At the PBEsol level, a substitutional cadmium impurity at the silver site in cubic Mg2AgZn [Fm-3m, #225] (1 out of 8) (remark: doubtful: it includes the strain energy of another functional's geometry) shows an energy of substitution of 0.42 eV.

According to HSE06@PBE, the (100) surface of InGaPAs [Pmn21] (8.3 Å film) has an ionisation energy of 5.54 eV.

According to PBEsol, cadmium germanium phosphide chalcopyrite has a formation energy per atom of -0.09 eV/atom. When CdGeP2 (I-42d) is measured, the formation enthalpy is -97.2 kJ/mol.

According to RPBE, a neutral germanium-on-silicon antisite (site 1 of 2) in monoclinic Si3GeO8 [C2, #5] (relative to the pure elements, supercell of 24 atoms) (remark: doubtful: it includes the strain energy of another functional's geometry) has a formation energy E_f of 3.33 eV.

At the PBEsol level, orthorhombic Ta2NbN3 [Imm2, #44] shows an electronic DOS in a window of about ±0.4 eV centered on the Fermi energy of 0.118 states/eV per atom.

According to PBE, a free-standing 2D crystal of indium monoselenide (InSe) has an ionisation energy of 5.81 eV.

According to TPSS, hexagonal cadmium sulfide (CdS) [P63mc, #186] has a computed band gap of 1.29 eV. Experimentally, CdS (wurtzite, zincblende) has a band gap of 2.42 eV (300 K, direct).

At the TPSS level, a neutral zinc vacancy defect in rhombohedral zinc metastannate (ZnSnO3) [R32, #155] (relative to the pure elements, supercell of 40 atoms) (remark: doubtful: it includes the strain energy of another functional's geometry) shows a formation energy E_f of 5.84 eV.

According to PBEsol, the (100) surface of LaFe2Ge2 [I4/mmm] (10.2 Å film) (remark: doubtful) has a computed band gap of 0.00 eV. Experimentally, bulk LaFe2Ge2 (I4/mmm) has a band gap of 0 eV (a metal, no gap).

At the PBE level, a substitutional antimony impurity at the tellurium site (next to 6 Pb) in cubic EuPb3Te4 [Pm-3m, #221] (6.25% Sb-doped) shows a highest spin moment of any atom of 6.516 μ_B.

At the GLLB-SC level, the (10-10) hexagonal zinc telluride surface [P63mc, #186] (film thickness 11.3 Å) shows a computed band gap of 2.59 eV. As measured, ZnTe (P63mc) has a band gap of 2.3 eV (nanostructure, micro-photoluminescence of single nanowires at room temperature).

At the PBE+D3(BJ) level, a free-standing 2D crystal of orthorhombic antimony telluride (Sb2Te3) [Pnma, #62] (1-layer) (remark: doubtful) shows a reciprocal of the direction-averaged inverse hole effective mass of 0.485 mₑ.

At the PBEsol level, monoclinic MgCdZnO3 [C2/m, #12] shows a mean bond length at the Mg site for 6-fold coordination of 2.164 Å and a mean bond length at the Cd site for 6-fold coordination of 2.295 Å.

According to PBE, a neutral tellurium-on-molybdenum antisite in trigonal HfMoSe3Te [P3m1, #156] (24 atoms per supercell) has an electronic DOS in a window of about ±0.4 eV centered on the Fermi energy of 0.551 states/eV per atom.

According to r2SCAN, the (100) surface of Zr3Si [P42/n] (10.9 Å film) has an average nearest-neighbor distance of 2.750 Å, a slab thickness between the outermost nuclei of 10.15 Å and a closest atom–atom distance of 2.659 Å.

At the PBEsol level, the (0 0 1) ramsdellite manganese dioxide surface (film thickness 9.3 Å) (remark: not the ground state) shows an average nearest-neighbor distance of 1.847 Å, a slab thickness between the outermost nuclei of 8.903 Å and a closest atom–atom distance of 1.766 Å.